Formula; Symmetry; System; Method; Result; observed
Mn3Cd3O8; C2/m, monoclinic; -; GGA-PBEsol; "unit-cell parameter a 10.83 Å; unit cell dimension b 5.848 Å; cell length c 6.292 Å; density ρ 6.250 g/cm³; mean nearest-neighbour (NN) spacing 1.987 Å; angle between the a and c axes of the conventional cell 122.8 deg"; -
KLaRu2O6; Amm2, orthorhombic; +2.4% biaxial strain in the (001) plane; GGA-PBEsol; "unit-cell parameter a 7.531 Å; unit cell dimension b 3.294 Å; cell length c 9.900 Å; density ρ 6.439 g/cm³; mean nearest-neighbour (NN) spacing 2.095 Å; minimum first-shell coordination distance d_min of Ru 1.876 Å"; -
L10 NiFe; P4/mmm, tetragonal; -; GGA-PBEsol; "unit-cell parameter a 2.467 Å; cell length c 3.534 Å; density ρ 8.844 g/cm³; mean nearest-neighbour (NN) spacing 2.467 Å; minimum first-shell coordination distance d_min of Ni 2.467 Å; first-shell Ni bond distance (max.) 2.483 Å"; "a = 2.533, c = 3.582 Å (tetrataenite, tetraauricupride type, primitive tetragonal cell, Z=1); NiFe (tetrataenite, P4/mmm): density = 8.275 g/cm³ (calculated from cell)"
CsCeO2; P4/mmm, tetragonal; +1% uniaxial strain along [001]; DFT-LDA; "unit-cell parameter a 4.374 Å; cell length c 4.477 Å; density ρ 5.913 g/cm³; mean nearest-neighbour (NN) spacing 2.423 Å; minimum first-shell coordination distance d_min of Ce 2.187 Å; first-shell Ce bond distance (max.) 2.187 Å"; -
WReO6; P4/mmm; +3% biaxial strain in the (110) plane; GGA-PBE; "unit-cell parameter a 3.829 Å; cell length c 7.860 Å; density ρ 6.726 g/cm³; mean nearest-neighbour (NN) spacing 1.921 Å; minimum first-shell coordination distance d_min of W 1.914 Å; first-shell W bond distance (max.) 1.991 Å"; -
ordered EuCd0.5Zn0.5; P4/mmm, tetragonal; at 1 GPa; GGA-PBEsol; "unit-cell parameter a 3.680 Å; cell length c 7.507 Å; density ρ 7.870 g/cm³; mean nearest-neighbour (NN) spacing 3.175 Å; minimum first-shell coordination distance d_min of Cd 3.278 Å; first-shell Cd bond distance (max.) 3.753 Å"; -
YTi4Cu3O12; Im-3, cubic; -0.8% uniaxial strain along [111]; GGA-PBE; "unit-cell parameter a 7.465 Å; density ρ 5.294 g/cm³; mean nearest-neighbour (NN) spacing 2.008 Å; minimum first-shell coordination distance d_min of Cu 2.007 Å; first-shell Cu bond distance (max.) 2.024 Å; average transverse strain 0.252 %"; -
HfZrTi2N4; Cm, monoclinic; -; GGA-PBEsol; "unit-cell parameter a 10.27 Å; unit cell dimension b 3.099 Å; cell length c 5.380 Å; density ρ 8.302 g/cm³; mean nearest-neighbour (NN) spacing 2.139 Å; angle between the a and c axes of the conventional cell 99.92 deg"; -
CsSrCl3; Cm; -; GGA-PBEsol; "unit-cell parameter a 7.957 Å; unit cell dimension b 7.940 Å; cell length c 5.637 Å; density ρ 3.048 g/cm³; mean nearest-neighbour (NN) spacing 2.980 Å; angle between the a and c axes of the conventional cell 90.46 deg"; -
Tl2Cr3TaO8; R-3m; -; PBE+U; "unit-cell parameter a 6.649 Å; cell length c 15.39 Å"; -
SrCu2Sb2; P-4m2; -; GGA-PBE; "unit-cell parameter a 3.860 Å; cell length c 8.428 Å; density ρ 6.060 g/cm³; mean nearest-neighbour (NN) spacing 2.772 Å"; -
ordered NiSe0.5Te0.5; -; 2D form; GGA-PBEsol; "unit-cell parameter a 3.535 Å; mean nearest-neighbour (NN) spacing 2.375 Å; thickness t measured between outermost atomic centres 3.316 Å"; -
AgCrTe2; R3m, rhombohedral; -; GGA-PBE; "unit-cell parameter a 4.110 Å; cell length c 21.73 Å; density ρ 6.503 g/cm³; mean nearest-neighbour (NN) spacing 2.744 Å; minimum first-shell coordination distance d_min of Ag 2.715 Å; first-shell Ag bond distance (max.) 3.140 Å"; -
MoSeTe; -; 2D form; GGA-PBEsol; "unit-cell parameter a 3.376 Å; unit cell dimension b 5.825 Å; mean nearest-neighbour (NN) spacing 2.577 Å; thickness t measured between outermost atomic centres 3.750 Å"; -
ordered TiGe0.25Si1.75; C2, monoclinic; -3% uniaxial strain along [001]; GGA-PBEsol; "unit-cell parameter a 4.828 Å; unit cell dimension b 8.244 Å; cell length c 8.275 Å; density ρ 4.645 g/cm³; mean nearest-neighbour (NN) spacing 2.478 Å; minimum first-shell coordination distance d_min of Si 2.453 Å"; -
In8P3NAs4; R3m, rhombohedral; -; GGA-PBEsol; "unit-cell parameter a 8.290 Å; cell length c 20.39 Å; density ρ 5.439 g/cm³; mean nearest-neighbour (NN) spacing 2.455 Å"; -
ZrPt3Se8; P2/m, monoclinic; +1.6% biaxial strain in the (001) plane; PBE+D3(BJ); "unit-cell parameter a 6.473 Å; unit cell dimension b 3.812 Å; cell length c 10.49 Å; density ρ 8.397 g/cm³; mean nearest-neighbour (NN) spacing 2.559 Å; minimum first-shell coordination distance d_min of Zr 2.696 Å"; -
CSi9; Cm, monoclinic; -1.2% uniaxial strain along [001]; r²SCAN; "unit-cell parameter a 12.22 Å; unit cell dimension b 3.693 Å; cell length c 8.961 Å; density ρ 2.490 g/cm³; mean nearest-neighbour (NN) spacing 2.173 Å; minimum first-shell coordination distance d_min of Si 1.914 Å"; -
Ga2AlBN4; Pm, monoclinic; -; GGA-PBEsol; "unit-cell parameter a 4.881 Å; unit cell dimension b 3.014 Å; cell length c 5.258 Å; density ρ 5.007 g/cm³; mean nearest-neighbour (NN) spacing 1.742 Å; angle between the a and c axes of the conventional cell 90.53 deg"; -
La3Mn2Sn7; P2/m, monoclinic; -; GGA-PBE; "unit-cell parameter a 4.751 Å; unit cell dimension b 4.741 Å; cell length c 14.23 Å; angle between the a and c axes of the conventional cell 99.40 deg"; -
Dy3NiCrSe7; P63, hexagonal; -; GGA-PBE; "unit-cell parameter a 9.853 Å; cell length c 6.669 Å"; -
La2AsN; P4/mmm; -; GGA-PBE; "unit-cell parameter a 4.112 Å; cell length c 5.843 Å; density ρ 6.163 g/cm³; mean nearest-neighbour (NN) spacing 2.908 Å"; -
HfWO5; Pm, monoclinic; -; r²SCAN; "unit-cell parameter a 3.877 Å; unit cell dimension b 3.793 Å; cell length c 6.543 Å; density ρ 7.715 g/cm³; mean nearest-neighbour (NN) spacing 1.893 Å; angle between the a and c axes of the conventional cell 98.36 deg"; -
Pb2SiSe4; P21/c, monoclinic; -; GGA-PBEsol; "unit-cell parameter a 8.461 Å; unit cell dimension b 7.137 Å; cell length c 13.59 Å; density ρ 6.453 g/cm³; mean nearest-neighbour (NN) spacing 2.469 Å; angle between the a and c axes of the conventional cell 107.9 deg"; a = 8.567, b = 7.074, c = 13.616 Å (diffraction, on the paper's own axes)